AsS2 (C2) | HSE06 | calculated band gap: 2.23 eV
Ni2GaGe3 (P-4m2) | r²SCAN | calculated band gap: 0.00 eV
Bi$_6$IrO$_{12}$ (R-3) | HSE06 | calculated band gap: 1.48 eV
Bi15Mg32AsO72 (P3) | HSE06 | calculated band gap: 2.84 eV
RhSn$_8$Ge$_{15}$O$_{48}$ (P1) | HSE06 | calculated band gap: 2.66 eV
Ca$_2$Ir$_2$Ga (C2/c) | r2SCAN+rVV10 | calculated band gap: 0.00 eV
Sr$_{16}$ZrGe$_{15}$O$_{48}$ (Fm-3m) | r2SCANh | calculated band gap: 2.44 eV
Zr$_6$Sb$_2$N (Amm2) | r²SCAN | calculated band gap: 0.00 eV
LiScBr$_4$ (P2/m) | r2SCAN+rVV10 | calculated band gap: 2.72 eV
Sc$_5$Ga$_3$ (P6$_3$/mcm) | r²SCAN | calculated band gap: 0.00 eV
Sr$_3$AlGe$_2$ (C2/m) | r²SCAN | calculated band gap: 0.00 eV
Ba$_3$V$_4$O$_{13}$ (C2/c) | HSE06 | calculated band gap: 4.57 eV
Sn2SiO6 (C2/c) | HSE06 | calculated band gap: 3.89 eV
CaAgAsO4 (Pnma) | HSE06 | calculated band gap: 3.43 eV
Zn$_2$SeS (P-4m2) | HSE06+D3 | calculated band gap: 2.85 eV
Zn$_{12}$ZrGe$_5$O$_{24}$ (P1) | r2SCANh | calculated band gap: 3.75 eV
Rh16W7TeO48 (Fmmm) | HSE06 | calculated band gap: 1.26 eV
Ag$_2$Se (Pnma) | r²SCAN | calculated band gap: 0.08 eV [experiment: Ag2Se (P212121): band gap 0.2 eV (polycrystal)]
WSe$_{11}$F$_{72}$ (P-3) | HSE06 | calculated band gap: 6.51 eV
K$_{16}$Na$_{16}$SnO$_3$(TeO$_3$)$_{15}$ (P3) | HSE06 | calculated band gap: 3.97 eV
Y$_2$MgNi$_2$ (Cmmm) | r²SCAN | calculated band gap: 0.00 eV
InTe (R3m) | HSE06+D3 | calculated band gap: 0.87 eV [experiment: InTe (I4/mcm): band gap 0.22 eV (polycrystal, optical absorption)]
LiTa3O8 (C2/c) | HSE06 | calculated band gap: 4.98 eV
marcasite-type RuN$_2$ | PBEsol | calculated band gap: 0.00 eV